Calculated properties

compound & symmetry & case & functional & remark & result & observed \\
\hline
B$_6$P$_3$NSb$_2$ & P3m1 & - & DFT (PBEsol) & - & V/N 12.8 Å³ per atom & - \\
NaAgCdSeS & P3m1 & +3% uniaxial strain along [1-100] & r2SCAN meta-GGA & - & a-axis length 4.385 Å; c-axis lattice parameter 14.19 Å; density 5.094 g/cm^3; mean nearest-neighbor separation 2.680 Å; shortest center-to-vertex distance in the Ag coordination polyhedron 2.544 Å; average Poisson strain -0.974 % & - \\
Ag$_7$Al & Fmmm & - & HSE06 hybrid DFT & - & mean density of states in a window of roughly ±0.2 eV centred on E$_F$ 0.214 states/eV per atom & - \\
Ti$_4$Fe & I4/m & - & SevenNet-0 (machine-learned potential) & - & ΔH$_f$ -0.15 eV per atom & - \\
BaCuTeO$_6$ & P$\bar{3}$1m & - & MACE-MPA-0 (machine-learned potential) & - & V/N 16.1 Å³ per atom & - \\
PdSn3 & Cmce & +1% biaxial strain in the (001) plane, other dimensions held & DFT (PBEsol) & - & mean density of states in a window of roughly ±0.4 eV centred on E$_F$ 0.376 states/eV per atom; strain energy per atom 1.965 meV atom⁻¹; avg. in-plane stress (+ = tension) 1.653 GPa & - \\
CaF2-type FeSi$_2$ & - & +3% shear strain between [110] and [001] & r2SCAN meta-GGA & - & mean nearest-neighbor separation 2.309 Å; shortest center-to-vertex distance in the Fe coordination polyhedron 2.309 Å; largest Fe–ligand distance in the first coordination shell 2.318 Å & - \\
Ga$_3$AlN$_3$P & Pm & - & HSE06 hybrid DFT & - & computed energy band gap 0.83 eV & - \\
MgCd$_2$Zn$_2$O$_5$ & I$\bar{4}$m2 & +1.6% biaxial strain in the (001) plane, other dimensions held & HSE06 hybrid DFT & - & computed energy band gap 1.90 eV & - \\
HfTi$_2$Si$_3$ & C2/c & - & DFT-LDA & - & mean density of states in a window of roughly ±0.4 eV centred on E$_F$ 0.432 states/eV per atom & - \\
CdLaAu$_2$Zn$_2$ & P$\bar{3}$m1 & +2.25% uniaxial strain along [11-20], other dimensions held & SevenNet-0 (machine-learned potential) & - & strain energy per atom 3.688 meV atom⁻¹; uniaxial stress (tension positive) 2.400 GPa & - \\
Mn$_2$FeAs & F$\bar{4}$3m & -0.5% uniaxial strain along [111] & DFT (PBEsol) & - & net magnetization 0.75 μ_B/atom & - \\
ScGa$_2$Al$_2$ & I4/mmm & - & DFT (PBEsol) & without LO-TO splitting & ω$_{max}$(Γ) 329 cm⁻¹ & - \\
Mo$_3$MnAl$_2$C$_2$ & P3m1 & - & r2SCAN meta-GGA & - & density 6.833 g/cm^3; mean nearest-neighbor separation 2.240 Å; a-axis length 2.986 Å; c-axis lattice parameter 13.24 Å; avg. 1NN shell distance (Al site) 2.941 Å & - \\
ordered LaCuAl$_{0.5}$In$_{0.5}$Ga$_2$ & Pmm2 & under biaxial strain of +1.5% in the (100) plane & HSE06 hybrid DFT & - & V/N 20.5 Å³ per atom & - \\
C10H4N2S2 & P-1 & - & r2SCAN+D3(BJ) & - & a-axis length 3.768 Å; b-axis length 7.408 Å; c-axis lattice parameter 8.062 Å; density 1.619 g/cm^3; mean nearest-neighbor separation 1.238 Å; shortest center-to-vertex distance in the H coordination polyhedron 1.080 Å & - \\
Ba$_3$CaHf$_2$S$_8$ & P$\bar{3}$m1 & - & SevenNet-l3i5 (machine-learned potential) & - & lowest ω$_{opt}$(Γ) (< 0 if imaginary) -75.76 cm⁻¹ & - \\
Mg$_2$Pt$_2$Ga$_3$ & C2/m & - & r2SCAN meta-GGA & - & density 9.036 g/cm^3; mean nearest-neighbor separation 2.587 Å; a-axis length 9.357 Å; b-axis length 4.063 Å; c-axis lattice parameter 6.708 Å; lattice angle β of the conventional cell 111.0 deg & - \\
Pd4Mg3Al & P4/mmm & P4/mmm order with 33% unlike pairs & HSE06 hybrid DFT & - & mean density of states in a window of roughly ±0.4 eV centred on E$_F$ 0.290 states/eV per atom & - \\
MoW$_8$ & I4/mmm & - & GFN1-xTB (tight binding) & - & V/N 17.2 Å³ per atom & - \\
SrCaWO$_5$ & P1 & - & r2SCAN meta-GGA & - & V/N 16.2 Å³ per atom & - \\
Co3PdTe8 & C2/m & - & PET-OMat-S (machine-learned potential) & - & arithmetic mean of the Voigt and Reuss shear moduli 16.04 GPa; E$_{VRH}$ 42.69 GPa; polycrystalline Poisson's ratio ν (Hill average) 0.331; longitudinal sound velocity v$_l$ (polycrystalline) 2.893 km s⁻¹; v$_t$ (polycrystal) 1.454 km s⁻¹; Debye temperature Θ$_D$ from the average sound velocity 168.8 K & - \\
HfZrTi$_6$Mn$_4$ & I4/mmm & at 10 GPa & HSE06 hybrid DFT & - & V/N 14.5 Å³ per atom & - \\
N-Nb$_2$O$_5$ & C2/m & +1% biaxial strain in the (001) plane & CHGNet 0.3.0 (machine-learned potential) & - & V/N 15.0 Å³ per atom & unstrained Nb2O5 (C2/c): volume = 11.91 Å³/atom (diffraction) \\